C6H3N5 (P21/c): calculated and measured properties

Volume: measured: 11.39 Å³/atom (100 K, diffraction) | calculated: r2SCAN+rVV10 10.88 Å³/atom